* rhombohedral NaBiTe$_{2}$ (sodium bismuth telluride) (R$\bar{3}$m): Slack's formula on r²SCAN's elastic constants κ$_{L}$ (Slack, 300 K) 3.9 W m-1 K-1 [experiment: NaBiTe2 (alloy, Fm-3m): thermal conductivity 0.64 W/(m K) (300 K)]
* orthorhombic Hf$_{2}$TiN$_{2}$ (hafnium titanium nitride) (Immm): r2SCAN meta-GGA shear elastic modulus 79 GPa, elastic modulus (E) 211 GPa
* orthorhombic Mo-Ga compound MoGa$_{2}$ (Fddd), (301) surface plane: r2SCAN meta-GGA work function φ 4.35 eV
* Ca8In3 (P-1): r2SCAN meta-GGA (remark: the magnetic order is undecided) site magnetic moment (max.) 0.10 μB, volume magnetization μ$_{0M}$ 0.02 T, abs((N_↑ − N_↓)/(N_↑ + N_↓)) at E$_{F}$ 42 %
* hexagonal Ti$_{4}$SiN$_{2}$ (P6$_{3}$/mmc), (10$\bar{1}$0) surface plane, slab: large: RPBE DFT (RPBE) adsorption energy for H* -1.176 eV
* triclinic Y$_{2}$ZnCo$_{2}$(CN)$_{12}$ (P1), no spin: r2SCAN meta-GGA ρ$_{calc}$ 1.75 g/cm^3, cohesive energy of the solid 5.87 eV atom⁻¹
* tetragonal CaPbTe$_{2}$ (calcium lead telluride) (I4$_{1}$/amd), (001) surface plane: r²SCAN+rVV10 surface formation energy 0.39 J/m²
* monoclinic YZr$_{4}$N$_{4}$ (yttrium zirconium nitride) (C2/m): r²SCAN+rVV10 net magnetic moment μ 0.00 Bohr magnetons per atom
* monoclinic MgCd$_{2}$Te$_{3}$ (magnesium cadmium telluride) (Cc): G0W0 with spin-orbit coupling calculated band gap 2.26 eV
* LaAg2Bi2 (Cmcm): r2SCAN meta-GGA (remark: with spin-orbit coupling) formation energy ΔE$_{cp}$ relative to the most competing phases 32 meV per atom
* trigonal MgBr$_{2}$ (magnesium bromide) (P$\bar{3}$m1): r²SCAN+rVV10 formation energy per atom -1.71 eV atom⁻¹ [experiment: formation enthalpy -524.2 kJ/mol (powder, 298 K, solution calorimetry)]
* Heusler LiNi$_{2}$Ge (Fm$\bar{3}$m), (331) surface plane, no spin: r2SCAN meta-GGA surface formation energy 1.26 J/m²